DFT results

MACE-MPA-0 (machine-learned potential) predicts that orthorhombic Hf4C3Se [Cmmm] has a volume of 14.2 Å³ per atom.
r2SCAN gives Ag2CO3 [P21/m] (+2% uniaxial strain along [001]) a volume of 12.6 Å³ per atom. In experiments on unstrained Ag2CO3 (P21/m), the volume is 12.57 Å³/atom (diffraction).
PBEsol predicts that Eu2CuAu3Pb4 [C222] has a volume of 25.6 Å³ per atom.
r2SCAN+D3(BJ) predicts that rhombohedral C4H6N4O4 [R-3] (under 2 GPa pressure) has a volume of 8.3 Å³ per atom. As measured, C4H6N4O4 (R-3) at ambient pressure has a volume of 9.41 Å³/atom (293 K, diffraction).
MACE-MPA-0+D3(BJ) (machine-learned potential) predicts that monoclinic KSbI4 [C2/m] ((100) plane strained biaxially by +0.75%) has a volume of 43.5 Å³ per atom.
PBEsol predicts that W2Pt2AlCu [P21/m] (-3% biaxial strain in the (001) plane) has a volume of 14.1 Å³ per atom.
PBEsol predicts that tetragonal PdGa6 [P4/mmm] has a volume of 17.6 Å³ per atom.
TM predicts that rhombohedral Ir3PtAl4 [R-3m] has a volume of 13.6 Å³ per atom.